Calculated properties

Crystal & Space group & System & Theory & Remark & Result & experimental value \\
\hline
VPt$_5$Ge & P4/mmm, no. 123 & - & r2SCAN & - & reflectivity (450 nm) 63 %; reflectivity (550 nm) 63 %; reflectivity (633 nm) 59 %; reflectivity (650 nm) 59 % & - \\
CaSnO3 & Cmcm & - & r2SCAN & - & shear modulus of elasticity 78.2 GPa; Young's modulus (Y) 200 GPa; Poisson ratio (ν) 0.28; calculated density 5.64 g/cm^3; bulk modulus under hydrostatic loading 148 GPa; Ranganathan–Ostoja-Starzewski anisotropy index 0.68 & CaSnO3 (Pnma): shear modulus 88 GPa (powder, ultrasonic interferometry), bulk modulus 166 GPa (powder, ultrasonic interferometry); CaSnO3 (perovskite type, Pnma): density 5.572 g/cm³ (X-ray cell volume) \\
CuMnScSe$_3$ & P2$_1$/m, no. 11 & - & r2SCAN & - & conduction-band effective mass 0.60 m₀ & - \\
YAu2GaAl & P4/nmm & - & r2SCAN & - & principal component of the electric field gradient at the yttrium site 3.49 ×10²¹ V/m²; EFG asymmetry parameter η at the Y site 0.00; principal component of the electric field gradient at the gallium site -2.93 ×10²¹ V/m²; EFG asymmetry parameter η at the Ga site 0.00; abs(C$_Q$) for Ga 12.1 MHz; highest nuclear quadrupole resonance frequency of gallium 6.07 MHz & - \\
HfAu$_4$Al$_2$ & R$\bar{3}$m, no. 166 & - & r2SCAN & - & formation energy -0.4 eV atom⁻¹ & - \\
LaY4Cu5 & P4/mmm & - & r2SCAN & metallic, and in good metals electrons carry most of the heat & bulk-to-shear modulus ratio 2.14; longitudinal wave speed c$_L$ 4.27 km s⁻¹; shear wave velocity 2.29 km s⁻¹; average sound velocity 2.55 km s⁻¹; θ$_D$ 274 K; amorphous limit of the lattice thermal conductivity 0.64 W/mK & - \\
Ag2ZnBr4 & I-42m & - & r2SCAN+rVV10 & - & splitting of the top two valence bands 0.00 eV & - \\
Pu$_2$Os$_3$Si & R$\bar{3}$m, no. 166 & - & r2SCAN & - & ħω_p (intraband, unscreened) 3.48 eV; minimum Drude plasma frequency over polarization directions 3.16 eV; lowest plasmon excitation energy 17.65 eV; −ε′/ε″ (633 nm) 0.21; total solar absorptance of an opaque surface 36 %; visible transmittance T$_{vis}$ at a film thickness of 10 nm 18 % & - \\
DyWO4Cl & C2/m & - & r2SCAN & - & shear modulus of elasticity 19.9 GPa; Young's modulus (Y) 55.3 GPa; Poisson ratio (ν) 0.39; calculated density 6.11 g/cm^3; bulk modulus under hydrostatic loading 79.2 GPa; Ranganathan–Ostoja-Starzewski anisotropy index 15 & - \\
quicklime (CaO) & P6$_3$/mmc, no. 194 & - & r2SCAN & - & conduction-band effective mass 0.70 m₀ & CaO (phase not stated): electron mass 0.5 m_e (700 K, Hall mobility) \\
Ag$_2$Mg$_3$I$_8$ & C2/m, no. 12 & - & r2SCAN+rVV10 & - & energy above the hull (EAH) 25 meV per atom; cohesive energy 2.70 eV atom⁻¹; calculated density 4.92 g/cm^3; formation energy per atom including spin-orbit coupling -0.887 eV atom⁻¹ & - \\
NaRu(CO$_3$)$_2$ & R$\bar{3}$, no. 148 & - & r2SCAN & - & Curie–Weiss temperature -30 K & - \\
Zr$_4$MoCu$_3$ & P4/mmm, no. 123 & - & r2SCAN & - & ħω_p 3.66 eV; √⟨v_F²⟩ 3.75 ×10⁵ m/s; ρλ 14.6 ×10⁻¹⁶ Ω m²; minimum plasma energy ħω_p 2.38 eV; ħω_p (max) 4.15 eV; electrical resistivity times electron mean free path (ρ·λ) for transport along the best axis 11.6 ×10⁻¹⁶ Ω m² & - \\
ScMg$_2$In & P4/mmm, no. 123 & - & r2SCAN & - & N_3d(E$_F$) of Sc in states/(eV·Sc atom) 1.08; N_5s(E$_F$) of In in states/(eV·In atom) 0.011; N_5p(E$_F$) of In in states/(eV·In atom) 0.57 & - \\
Ba3Mg2Bi4 & C2/m & - & r2SCAN+rVV10 & - & formation energy -0.9 eV atom⁻¹ & - \\
FeCoRh$_6$ & P4/mmm, no. 123 & - & r2SCAN & - & elastic tensor component C$_{11}$ 344 GPa; elastic tensor component C$_{12}$ 203 GPa; elastic tensor component C$_{13}$ 199 GPa; elastic tensor component C$_{33}$ 345 GPa; elastic tensor component C$_{44}$ 167 GPa; elastic tensor component C$_{66}$ 169 GPa & - \\
Hg3(AsO4)Cl & P213 & - & r2SCAN shifted to the HSE06 gap & - & direct optical absorption onset E$_{onset}$ at 10 μm⁻¹ 3.55 eV; direct absorption coefficient at 589 nm 0.00 per μm; maximum theoretical PV efficiency for a 0.5-micrometer-thick absorber (direct absorption only) 1.3 % & - \\
Sr$_3$AlV$_2$O$_9$ & P$\bar{3}$m1, no. 164 & - & r2SCAN & - & average spin moment per V atom including induced moments 0.50 μB & - \\
Zr6SnTe & Pm-3 & - & r2SCAN & - & ħω_p 3.63 eV; √⟨v_F²⟩ 3.18 ×10⁵ m/s; ρλ 12.8 ×10⁻¹⁶ Ω m² & - \\
MnAmSbO6 & P-31c & - & r2SCAN+U & - & fully spin-polarised energy range at the top of the valence band 2.24 eV; fully spin-polarised energy range at the bottom of the conduction band 1.22 eV & - \\
Ca$_7$ZrN$_6$ & Ibam, no. 72 & - & r2SCAN & - & electron DOS effective mass 0.44 m₀; N$_C$ (300 K) 7.4e+18 per cm³; energy of the next conduction band above the lowest one 1.04 eV; effective mass of holes 2.9 m₀; hole DOS effective mass 3.4 m₀; valence band effective density of states N$_v$ at 300 K 1.6e+20 per cm³ & - \\
ZrTi$_2$Ga$_5$ & I4/mmm, no. 139 & - & r2SCAN & - & N_4d(E$_F$) of Zr in states/(eV·Zr atom) 0.44; N_3d(E$_F$) of Ti in states/(eV·Ti atom) 1.01; N_4s(E$_F$) of Ga in states/(eV·Ga atom) 0.022; N_4p(E$_F$) of Ga in states/(eV·Ga atom) 0.14 & - \\
La4ZnAl2 & R-3m & - & r2SCAN & - & atomic volume 30 Å³ per atom & - \\
Gd$_5$Ga$_3$ & P4/ncc, no. 130 & 155Gd Mössbauer spectrum & r2SCAN & - & average isomer shift relative to the SmPd$_3$ source 0.29 mm/s & - \\